How well do first-principles methods describe C6H12O14P2Zn (P-1)?

### Volume
| source | value | notes |
|---|---|---|
| r2SCAN+rVV10 | 8.99 Å³/atom | calculated |
| measured | 9.52 Å³/atom | diffraction |